Experiment gives Cu2ZnGeSe4 (phase not stated) a band gap of 1.57 eV (300 K, direct, average or recommended value). Experiment gives Cu2ZnGeSe4 (I-4) a band gap of 1.38 eV (powder, diffuse reflectance). r2SCAN+rVV10 predicts that stannite copper zinc germanium selenide has a calculated minimum direct band gap of 0.11 eV and a calculated band gap including spin-orbit coupling of 0.07 eV. HSE predicts that triclinic B6 Ge2 O16 Sr3 in P-1 has a calculated minimum direct band gap of 6.68 eV and a calculated band gap including spin-orbit coupling of 6.56 eV. HSE06+D3 gives Sr(OH)2 in Pnma a calculated minimum direct band gap of 6.25 eV, a calculated band gap including spin-orbit coupling of 6.07 eV, a ρ_calc of 3.59 g/cm³ and a decomposition energy ΔEd (compound minus competing phases) of -53 meV per atom. HSE predicts that RbBaPS4 in Pnma has a calculated minimum direct band gap of 3.29 eV. HSE gives Ho2MgTiO6 in P21/c (remark: 4f levels left out) a calculated minimum direct band gap of 5.23 eV and a calculated band gap including spin-orbit coupling of 5.05 eV. HSE gives Nd2Si2O7 in Fd-3m (remark: 4f levels left out) a calculated minimum direct band gap of 6.44 eV. HSE predicts that Sr2CrZrO6 in I4/m has a calculated minimum direct band gap of 2.15 eV, a ρ_calc of 5.56 g/cm³ and a decomposition energy ΔEd (compound minus competing phases) of 39 meV per atom. Experimentally, Ge3 Na1 P3 (Pmc21) has an optical gap of 2.06 eV (at an unstated temperature, by diffuse reflectance). HSE predicts that orthorhombic Ge3 Na1 P3 in Pmc2_1 has a calculated minimum direct band gap of 2.07 eV and a calculated band gap including spin-orbit coupling of 1.79 eV. HSE predicts that tetragonal Ag1 Cu1 Mg1 Si1 Te4 in I-4 has a calculated minimum direct band gap of 1.51 eV. r2SCAN+rVV10 gives rhombohedral Al1 As1 Cd1 Se1 in R3m a calculated minimum direct band gap of 1.62 eV. HSE gives DyTaO4 in C2/c (remark: 4f levels left out) a calculated minimum direct band gap of 5.91 eV and a calculated band gap including spin-orbit coupling of 5.71 eV. HSE gives cubic O8 Sr6 Zr1 in Fm-3m a calculated minimum direct band gap of 5.39 eV and a calculated band gap including spin-orbit coupling of 5.36 eV. r²SCAN predicts that BaAg2S2 in P-3m1 has a calculated minimum direct band gap of 1.38 eV. HSE predicts that BiGeTe3 in R-3 has a calculated minimum direct band gap of 0.83 eV. In the lab, SnO2 (P42/mnm) shows a band gap of 3.6 eV (300 K, optical). In the lab, SnO2 (cassiterite, P42/mnm) shows a density of 7 g/cm³ (synthetic). HSEsol gives trigonal tin dioxide (SnO2) in P3_221 a calculated minimum direct band gap of 3.64 eV, a ρ_calc of 4.86 g/cm³ and a decomposition energy ΔEd (compound minus competing phases) of 422 meV per atom. HSE gives cubic Ge1 Si7 in P-43m a calculated minimum direct band gap of 0.97 eV and a calculated band gap including spin-orbit coupling of 0.94 eV. HSE predicts that perovskite gadolinium indate has a calculated minimum direct band gap of 4.23 eV. HSE predicts that stannite Cu2HgGeTe4 in I-42m has a calculated minimum direct band gap of 0.36 eV and a calculated band gap including spin-orbit coupling of 0.11 eV. HSE predicts that orthorhombic bismuth metasilicate (Bi2SiO5) in Cmc2_1 has a calculated minimum direct band gap of 4.02 eV and a calculated band gap including spin-orbit coupling of 3.65 eV. As measured, CoGa2O4 (Fd-3m) has an optical gap of 3.55 eV (spinel, single crystal, ellipsometry). HSE predicts that spinel cobalt gallate has a calculated minimum direct band gap of 3.74 eV and a calculated band gap including spin-orbit coupling of 3.57 eV. HSE gives hexagonal Ca3 Ga1 N3 in P6_3/m a calculated minimum direct band gap of 2.14 eV. HSE gives Y3ScO6 in R-3 a calculated minimum direct band gap of 6.22 eV and a calculated band gap including spin-orbit coupling of 6.20 eV. HSE predicts that trigonal Ba8 Nb4 O24 Ti3 in P3m1 has a calculated minimum direct band gap of 3.57 eV and a calculated band gap including spin-orbit coupling of 3.56 eV. HSE gives rhombohedral C1 S1 Sc2 in R-3m a calculated minimum direct band gap of 1.09 eV.